First-principles data

Within SevenNet-l3i5 (machine-learned potential), monoclinic KNaCo4Se4 (C2/m) (biaxial ε∥ = -1.5%, (001) plane) is found to have a volume of 19.0 Å³ per atom. Within GGA-PBEsol, rhombohedral Ti2NbTa2C5 (R3m) (-3% strain applied along the [1-100] axis) is found to have a volume of 10.4 Å³ per atom. trigonal GeSi3C3Sn (P3m1) (+1% strain applied along the [1-100] axis) was studied in PBE+D3(BJ), where its volume equals 14.0 Å³ per atom. ZnTe (biaxial ε∥ = +0.5%, (110) plane) was studied in GGA-PBEsol, where its volume equals 28.1 Å³ per atom. In experiments on unstrained ZnTe (F-43m), the volume is 28.08 Å³/atom (diffraction).